First-principles data

- 15R-SiC (R3m), at 10 GPa: DFT-r2SCAN lowest optical phonon at the zone centre (negative if imaginary) 171.2 cm⁻¹, mean electronic relative permittivity 6.517, long-wavelength refractive index (mean over directions) 2.553, birefringence (extraordinary less ordinary index) 0.044 [expt.: SiC (15-layer polytype, R3m): size of the birefringence = 0.0474 (doped, at 584 nm, interference fringes in a prism); SiC (15R, R3m) at ambient pressure: electronic permittivity = 6.52 (in the basal plane, 300 K), refractive index = 2.65 (in the basal plane)]
- RbKBaSnI6 (R3): DFT-PBEsol volume 48.1 Å³ per atom
- B3 BeTe, +0.5% biaxial strain parallel to (111): PBEsol on HSE06 bands + SOC electron mobility at 300 K (mean over directions) 358.3 cm²/(V s), electron mobility at 300 K (in the strained plane, on average) 365.8 cm²/(V s), electron mobility at 300 K (normal to the strained plane) 343.5 cm²/(V s), hole mobility at 300 K (mean over directions) 509.9 cm²/(V s), hole mobility at 300 K (in the strained plane, on average) 403.6 cm²/(V s), hole mobility at 300 K (normal to the strained plane) 722.5 cm²/(V s) [expt.: unstrained BeTe (zincblende, F-43m): hole mobility = 20 cm²/(V s) (298 K)]
- hexagonal VSn (P6/mmm, no. 191): DFT-PBEsol energy of formation -0.09 eV per atom
- monoclinic InZn2 (C2/m, no. 12): DFT (LDA) volume 17.3 Å³ per atom
- Ti6Al2O (Fm-3m): DFT-r2SCAN energy of formation -0.92 eV per atom
- trigonal Sc2PdGa3 (P3m1, no. 156): HISS theoretical band gap 0.00 eV
- monoclinic Cd2Hg2SSe2Te (C2, no. 5): DFT-HSE06 hole mass (harmonic mean over directions) 0.161 m_e, energy of mixing from Cd4SSe2Te and Hg4SSe2Te in the I-42m structure 1.188 meV/atom
- 2H-WSe2: DFT-HSE06 theoretical band gap 1.52 eV [expt.: band gap = 1.3 eV (2H, time-resolved ARPES)]
- MgAu2ZnGa (P3m1): DFT-PBEsol volume 18.0 Å³ per atom
- tetragonal SnSe2 (I-42d, no. 122): GAM (remark: without LO-TO splitting) top optical phonon 222 cm⁻¹
- monoclinic In3AsS2Se4 (Cm, no. 8): r2SCAN+D3(BJ) volume 24.1 Å³ per atom
- tetragonal Au2AgCoIn2 (P-4m2, no. 115): r2SCAN+rVV10 (remark: not the ground state) density of states within about 0.2 eV of the Fermi level 0.392 states/eV per atom, spin polarisation near the Fermi level -11.56 %, largest spin moment on one atom 2.071 μB
- cubic Fr2LuAgI6 (Fm-3m, no. 225): PET-MAD-S 1.6 (machine-learned potential) volume 43.6 Å³ per atom
- cubic TiIr7 (Fm-3m, no. 225), +1% biaxial strain parallel to (001): DFT-HSE06 theoretical band gap 0.00 eV
- cubic ScLaZnIn (F-43m, no. 216): MACE-MPA-0 (machine-learned potential) bulk modulus 55 GPa
- Al2S2Te (I41md): PET-OMAD-S (machine-learned potential) elastic constant C44 22.69 GPa, highest zone-centre vibration of the computed cell 473.7 cm⁻¹, Poisson's ratio (Hill average) 0.212, longitudinal speed of sound in a polycrystal 4.203 km/s, transverse speed of sound in a polycrystal 2.541 km/s, elastic Debye temperature 286.3 K
- orthorhombic NbNi3 (Pmmn, no. 59), uniaxially strained by -1% along [010]: DFT-PBEsol volume 11.8 Å³ per atom [expt.: unstrained NbNi3 (Pmmn): volume = 12.32 Å³/atom (diffraction)]
- cubic RuNiZnGa (F-43m, no. 216): PET-OMat-S (machine-learned potential) energy of formation -0.24 eV per atom
- monoclinic CaGaH5 (P2_1, no. 4): DFT-r2SCAN (remark: without LO-TO splitting) top optical phonon 1972 cm⁻¹
- m-ZrO2, uniaxially strained by -1.2% along [010]: DFT-r2SCAN volume 11.8 Å³ per atom [expt.: unstrained ZrO2 (P21/c): volume = 11.74 Å³/atom (diffraction)]
- rhombohedral LaBi4AgS8 (R3m, no. 160): LAK theoretical smallest direct gap 2.118 eV
- hexagonal RbBaCO3F (P-6m2, no. 187): vdW-DF3-opt2 (remark: doubtful: the cell is unstable against strain in DFT) bulk modulus 42 GPa
- tetragonal MgNaAgSnS4 (I-4, no. 82), uniaxially strained by +1.6% along [001]: DFT-r2SCAN volume 25.0 Å³ per atom
- tetragonal MgCdSi2Sb4 (I-4, no. 82): HISS+SOC theoretical band gap 1.32 eV
- orthorhombic Nb2PtAl3 (Cmmm, no. 65): DFT-PBEsol energy of formation -0.57 eV per atom
- tetragonal CaNiPdSi2 (I-4m2, no. 119): MS-B86bl energy of formation -0.64 eV per atom
- PdGa (Pm-3m): DFT-r2SCAN density 10.03 g/cm³, mean distance to the nearest neighbour 2.665 Å, lattice constant a 3.078 Å, mean distance from the Ga site to its 8 nearest neighbours 2.665 Å
- orthorhombic V2Zn5In (C222, no. 21): DFT-r2SCAN lowest optical phonon at the zone centre (negative if imaginary) 57.45 cm⁻¹
- monoclinic Y2SiTe (C2/m, no. 12): DFT-r2SCAN volume 27.3 Å³ per atom
- orthorhombic Sc9Hf2Zr (Immm, no. 71): vdW-DF-C09 density of states within about 0.4 eV of the Fermi level 1.570 states/eV per atom
- MgZr3 (Fmmm): DFT-r2SCAN volume 22.5 Å³ per atom